{"compound": "tetragonal CuIn5", "space_group": "P4/mmm, no. 123", "system": "(100)-plane biaxial strain: -1.5%", "method": "PBEsol", "cell volume per atom [A^3/atom]": 22.4}
{"compound": "Cd4Hg3S2Se5", "space_group": "R3m", "method": "r2SCAN", "cell volume per atom [A^3/atom]": 22.7}
{"compound": "monoclinic Nb4Pd4Si3Ge", "space_group": "Pm, no. 6", "system": "uniaxial strain ε = -2.4% along [010]", "method": "PBEsol", "cell volume per atom [A^3/atom]": 14.9}
{"compound": "trigonal VMo2TaSe8", "space_group": "P3m1, no. 156", "system": "uniaxial strain ε = +0.75% along [11-20]", "method": "rev-vdW-DF2", "cell volume per atom [A^3/atom]": 20.9}
{"compound": "monoclinic Tl2Se5", "space_group": "C2/m, no. 12", "method": "PET-MAD-S 1.6 (machine-learned potential)", "cell volume per atom [A^3/atom]": 28.4}
{"compound": "orthorhombic PtCuNi2Al4", "space_group": "Amm2, no. 38", "method": "PBEsol", "cell volume per atom [A^3/atom]": 12.7}
{"compound": "MgTi4Co5", "space_group": "P4/mmm", "method": "r2SCAN", "remark": "doubtful", "cell volume per atom [A^3/atom]": 13.5}
{"compound": "Nb5Pb", "space_group": "Cmmm", "system": "-0.5% biaxial strain in the (010) plane", "method": "HSE06", "cell volume per atom [A^3/atom]": 18.5}
{"compound": "rhombohedral Co2NiSi2", "space_group": "R3m, no. 160", "method": "HSE06", "cell volume per atom [A^3/atom]": 10.5}
{"compound": "tetragonal HfWO4", "space_group": "I41md, no. 109", "method": "SevenNet-0 (machine-learned potential)", "cell volume per atom [A^3/atom]": 12.7}
{"compound": "cubic Ba2SrCoSe6", "space_group": "Fm-3m, no. 225", "method": "r2SCAN", "cell volume per atom [A^3/atom]": 28.6}
{"compound": "monoclinic Ru3AgCu4", "space_group": "Cm, no. 8", "method": "PBEsol", "cell volume per atom [A^3/atom]": 13.0}
{"compound": "triclinic Pt3Ni2", "space_group": "P-1, no. 2", "system": "spin-restricted", "method": "HSE06", "cell volume per atom [A^3/atom]": 13.5}
{"compound": "Zr3Ni4Ge4", "space_group": "Immm", "system": "-2.4% biaxial strain in the (001) plane", "method": "r2SCAN", "cell volume per atom [A^3/atom]": 14.5}
{"compound": "tetragonal ScSiGeTaO8", "space_group": "I-4m2, no. 119", "system": "(001)-plane biaxial strain: +0.8%", "method": "PET-MAD-S 1.6 (machine-learned potential)", "cell volume per atom [A^3/atom]": 10.9}
{"compound": "orthorhombic Sc2Pt2Al", "space_group": "Immm, no. 71", "method": "r2SCAN", "cell volume per atom [A^3/atom]": 18.2}
{"compound": "cubic KLaZrTiO6", "space_group": "F-43m, no. 216", "method": "r²SCAN+D3(BJ)-ATM", "cell volume per atom [A^3/atom]": 12.9}
{"compound": "rhombohedral B5PAs3Sb", "space_group": "R3m, no. 160", "system": "(0001)-plane biaxial strain: +0.5%", "method": "MACE-MPA-0 (machine-learned potential)", "cell volume per atom [A^3/atom]": 14.4}
{"compound": "Fr2TeCl6", "space_group": "Fm-3m", "method": "HSE06", "cell volume per atom [A^3/atom]": 35.6}
{"compound": "monoclinic HgSnS", "space_group": "P21/m, no. 11", "method": "PBEsol", "cell volume per atom [A^3/atom]": 26.1}
{"compound": "cubic HfWMn4", "space_group": "F-43m, no. 216", "method": "PBEsol", "cell volume per atom [A^3/atom]": 12.7}
{"compound": "Y2FeAu", "space_group": "P4/mmm", "method": "SevenNet-0 (machine-learned potential)", "cell volume per atom [A^3/atom]": 21.9}
{"compound": "Fe4Si3Ge3", "space_group": "C222", "method": "PBEsol", "cell volume per atom [A^3/atom]": 12.5}
{"compound": "trigonal Pd3Ag6Sn2Bi", "space_group": "P3m1, no. 156", "method": "r2SCAN", "cell volume per atom [A^3/atom]": 18.6}
{"compound": "rhombohedral HgSe", "space_group": "R3m, no. 160", "measured": "HgSe (F-43m): volume = 27.98 Å³/atom (diffraction)", "method": "N12", "cell volume per atom [A^3/atom]": 29.6}
{"compound": "orthorhombic Y2Sc2BiSe3", "space_group": "Cmmm, no. 65", "method": "vdW-DF-cx", "cell volume per atom [A^3/atom]": 23.5}
{"compound": "PbSiP2", "space_group": "I-42d", "method": "r2SCAN", "cell volume per atom [A^3/atom]": 22.6}
{"compound": "triclinic C16H8N2", "space_group": "P-1, no. 2", "measured": "volume = 10.40 Å³/atom (293 K, diffraction)", "method": "r²SCAN+D3(BJ)", "cell volume per atom [A^3/atom]": 10.1}
{"compound": "rhombohedral Ru3Co2Al5", "space_group": "R-3m, no. 166", "system": "at p = 12 GPa", "method": "PBEsol", "cell volume per atom [A^3/atom]": 11.9}
{"compound": "tetragonal HfVSb", "space_group": "I4/mmm, no. 139", "system": "(110)-plane biaxial strain: +1%", "method": "PET-OMat-S (machine-learned potential)", "cell volume per atom [A^3/atom]": 19.6}
{"compound": "orthorhombic HfZr2GeS8", "space_group": "C222, no. 21", "method": "PBEsol", "cell volume per atom [A^3/atom]": 23.4}
{"compound": "tetragonal YScAl6", "space_group": "P4/mmm, no. 123", "method": "r2SCAN", "cell volume per atom [A^3/atom]": 18.1}